DFT results

1. ZrSn2O6 (Pbcn): r2SCAN+rVV10 volume per atom 12 Å3/atom
2. Nb5CuB3 (Pm): r²SCAN mass per unit volume 7.98 g cm⁻³, E$_{hull}$ (compound itself excluded from the hull) 38 meV/atom, cohesive energy of the solid 6.63 eV per atom, DOS at E$_{F}$ 0.33 per eV per atom
3. Fe$_{3}$InGaO$_{6}$ (P1, #1): r2SCAN+U incompressibility 144 GPa
4. HgNi$_{3}$O$_{4}$ (R$\bar{3}$m, #166): spin-polarised G₀W₀@HSE06 (with r2SCAN+U's spin-orbit coupling added) energy separation between spin-up and spin-down conduction band minima from one-shot GW on HSE06 with spin-orbit interaction 0.00 eV, fundamental gap from one-shot GW on top of HSE06 including spin–orbit effects 1.48 eV, E(lowest empty d) − E$_{CBM}$ (G₀W₀/HSE06 + SOC) 3.39 eV
5. LiHg$_{2}$FeTe$_{4}$ (I$\bar{4}$2m, #121): r2SCAN+rVV10 mass per unit volume 6.40 g cm⁻³, cohesive energy of the solid 2.53 eV per atom
6. Ni$_{2}$Sc$_{2}$Te$_{5}$ (Cm, #8): r2SCAN+rVV10 mass per unit volume 6.35 g cm⁻³, E$_{hull}$ (compound itself excluded from the hull) 66 meV/atom, cohesive energy of the solid 4.25 eV per atom, DOS at E$_{F}$ 0.31 per eV per atom
7. Ni$_{2}$Ir$_{2}$S$_{5}$ (I$\bar{4}$, #82): r2SCAN+rVV10 heat of formation -0.5 eV per atom
8. Ca2ScSbO6 (P21/c): r²SCAN optical dielectric constant calculated with r2SCAN 3.89
9. Sc$_{2}$(CN$_{2}$)$_{3}$ (R$\bar{3}$c, #167): r²SCAN incompressibility 88 GPa
10. InGa$_{2}$AlO$_{6}$ (P2/m, #10): r²SCAN heat of formation -2.3 eV per atom
11. BaMn$_{2}$P$_{2}$ (I4/mmm, #139): r2SCAN+rVV10 maximum atomic magnetic moment μ$_{max}$ 3.68 μ_B, saturation magnetization 0.00 T, energy by which FM order is favored over the best competing order -505 meV per magnetic atom; vs observed: ordered moment = 4.2 μB (ThCr2Si2-type tetragonal, powder, for Mn, neutron diffraction)
12. Na$_{2}$Cd$_{3}$S$_{6}$ (C2, #5): r2SCAN+rVV10 heat of formation -0.7 eV per atom
13. Mg$_{3}$MnCoNi (F$\bar{4}$3m, #216): r²SCAN heat of formation -0.1 eV per atom
14. Hf$_{3}$O$_{5}$(O$_{2}$) (P2$_{1}$/c, #14): r2SCAN+rVV10 heat of formation -3.4 eV per atom
15. MnCo (Imma, #74): r²SCAN mass per unit volume 7.63 g cm⁻³, E$_{hull}$ (compound itself excluded from the hull) 90 meV/atom, cohesive energy of the solid 4.08 eV per atom, DOS at E$_{F}$ 0.46 per eV per atom
16. Sc$_{3}$InN$_{4}$ (Amm2, #38): r²SCAN volume per atom 13 Å3/atom